Crystal; Symmetry; Case; Theory; Remark; Result; expt.
AlBN2; P3m1, #156; biaxial ε∥ = -1%, (0001) plane; HSE06@PBE; -; calculated energy gap 5.11 eV; -
ZnPdMg4; C2/m, #12; uniaxially strained by -0.5% along [010]; PBE; -; "lattice parameter along the a axis 10.68 Å; length of lattice vector b 3.305 Å; c-axis lattice parameter 6.677 Å; mass density 3.994 g cm⁻³; mean distance to the closest neighbouring atom 2.767 Å; shortest Pd nearest-neighbour distance 2.751 Å"; -
alpha-Ga2O3; R-3c; +2% uniaxial strain along [0001]; r2SCAN; -; cell volume per atom 9.8 A^3/atom; unstrained Ga2O3 (C2/m): volume 10.44 Å³/atom (273 K, diffraction)
TaBe12; I4/mmm, #139; -; WC; -; DOS near EF (about ±0.4 eV) 0.184 states/eV per atom; -
MoSeTe; P-6m2, #187; biaxial ε∥ = +0.5%, (0001) plane; LDA; doubtful; harmonic mean of the directional hole effective masses 0.985 m_e; -
beta1-trinickel silicide; -; -; LDA; -; "mean magnitude of the group velocity on the Fermi surface 1.696 10⁵ m/s; Voigt–Reuss–Hill shear modulus 125.8 GPa; E_VRH 325.8 GPa; elastic modulus C11 390.1 GPa; elastic modulus C12 202.0 GPa; elastic modulus C44 152.9 GPa"; Young's modulus 139.3 GPa
CuGaSi; P-43m; -; PET-OMat-S (machine-learned potential); -; cell volume per atom 16.1 A^3/atom; -
Al4TeSeS2; -; 2D slab; PBE; -; "mean distance to the closest neighbouring atom 2.397 Å; out-of-plane distance between the outermost atoms 5.169 Å; lattice parameter along the a axis 3.773 Å; length of lattice vector b 6.489 Å; average nearest-neighbor distance at the 4-coordinate Al site 2.491 Å"; -
3C-carborundum; -; uniaxially strained by -0.5% along [001]; PBE+D3(BJ); -; calculated energy gap 1.28 eV; unstrained SiC (beta, F-43m): band gap 2.4 eV
InScO3; R32, #155; biaxial ε∥ = +2%, (0001) plane; PBEsol; -; "lattice parameter along the a axis 5.504 Å; c-axis lattice parameter 14.14 Å; mass density 5.582 g cm⁻³; mean distance to the closest neighbouring atom 2.112 Å; shortest In nearest-neighbour distance 2.138 Å; largest In–ligand distance in the first coordination shell 2.279 Å"; -
SrZn2PAs; P3m1; -; PBEsol; -; "lattice parameter along the a axis 4.119 Å; c-axis lattice parameter 7.113 Å; mass density 5.152 g cm⁻³; mean distance to the closest neighbouring atom 2.592 Å"; -
hafnium(IV) oxide; I4_1/amd, #141; -; PBE; doubtful: it includes the strain energy of another functional's geometry; energy relative to the rutile phase 212.9 meV atom⁻¹; -
Ge2SbInTe5; P3m1, #156; -; PET-OMAD-S (machine-learned potential); doubtful: it includes the strain energy of another functional's geometry; ΔHf -0.12 eV/atom; -
Fe2SiP; Pmc21; spins ferromagnetic; PBE; -; cell volume per atom 11.5 A^3/atom; -
Co2CS; Pmn21; -; revPBE; -; DOS near EF (about ±0.2 eV) 0.759 states/eV per atom; -
SnCsIBr2 perovskite; P4/mmm, #123; uniaxially strained by +1% along [110]; PBE; -; calculated energy gap 0.50 eV; unstrained SnCsIBr2 (phase not stated): optical gap 1.65 eV (Tauc plot)